## tetragonal Mn2O12SnTi3 in P-42_1m
r2SCAN+U results
energy of formation: -2.56 eV/atom

## tetragonal Ba3O7Sn2 in I4/mmm
DFT-r2SCAN results
bulk modulus: 125 GPa

## In2Si2O5 in Ibam
DFT-r2SCAN results
theoretical band gap: 2.18 eV

## monoclinic Hf9N12Sc in P2/m
DFT-r2SCAN results
energy of formation: -1.92 eV/atom

## monoclinic BeP4Zn in P2_1/c
DFT-HSE06 results
theoretical band gap: 1.81 eV

## Hf8O15 in P1
DFT-r2SCAN results
energy of formation: -3.66 eV/atom

## orthorhombic AgBi5Ni4 in Cmcm
r2SCAN+rVV10 results
density: 11.39 g/cm³
cohesive energy: 3.52 eV/atom
states at Fermi level: 0.53 per eV per atom

## HgCd3Zn2Te2Se4 in Pm
r2SCAN+rVV10 results
theoretical least direct gap: 0.81 eV

## trigonal AlAsF4Hg3S in P3m1
r2SCAN+rVV10 results
shear modulus: 13 GPa
Young's modulus: 36 GPa

## tetragonal Hg3Na2Y2 in P4mm
r2SCAN+rVV10 results
bulk modulus: 26 GPa

## NaB9As2P8 in C222
DFT-r2SCAN results
volume: 12.9 Å³/atom

## rhombohedral Co3MnTi2 in R-3m
DFT-r2SCAN results
net moment: 0.79 μB/atom

## RbSbO2 in P3121
DFT-r2SCAN results
energy of formation: -1.59 eV/atom

## rhombohedral Cu7La6Sb8 in R3
DFT-r2SCAN results
bulk modulus: 73 GPa

## (021)-oriented alpha-Fe6Ga5 surface
DFT-r2SCAN results
work function: 4.46 eV

## orthorhombic Fe3Ir13 in Amm2
DFT-r2SCAN results
bulk modulus: 320 GPa

## tetragonal Ba4H6Lu2NaO6Sc in P4nc
r2SCAN+U ΔSCF, scaled to measurement results
estimated energy of Ce³⁺'s lowest 4f-5d absorption: 1.36 eV

## rhombohedral C2HfTa in R-3m
a learned potential, on slabs that it relaxed and DFT didn't results
mean surface energy of the equilibrium shape, from slabs that a learned potential relaxed and DFT didn't: 2.10 J/m²
share of the equilibrium shape on its main form of face, from slabs that a learned potential relaxed and DFT didn't: 100 %
flatness of the equilibrium shape, from slabs that a learned potential relaxed and DFT didn't: 1
elongation of the equilibrium shape, from slabs that a learned potential relaxed and DFT didn't: 1
sphericity of the equilibrium shape, from slabs that a learned potential relaxed and DFT didn't: 0.81

## Ti7Nb2N9 in Fm-3m
DFT-r2SCAN results
volume: 9.8 Å³/atom

## rhombohedral N4Th3 in R-3m
DFT-r2SCAN results
energy of formation: -1.84 eV/atom
measured: formation enthalpy -1290 kJ/mol (298 K, direct measurement of the heat of formation)

## rhombohedral Al16Nd15O48 in R32
DFT-r2SCAN results
remark: 4f moments left out; the magnetic order is undecided
net moment: 0.04 μB/atom

## trigonal N17Zr16 in P-3m1
DFT-r2SCAN results
lowest plasma frequency of any direction: 0.68 eV
highest plasma frequency of any direction: 5.62 eV
plasma frequency along a: 5.62 eV
plasma frequency along b: 5.62 eV
plasma frequency along c: 0.68 eV
root-mean-square Fermi velocity: 6.00 10⁵ m/s

## (130)-oriented orthorhombic GeS2Sc4 surface in Cmcm
DFT-r2SCAN results
adsorption energy of whole H2 in r2SCAN: -0.24 eV

## hexagonal Sb3Sc5Zn in P6_3/mcm
r2SCAN+rVV10 results
shear modulus: 49 GPa
Young's modulus: 122 GPa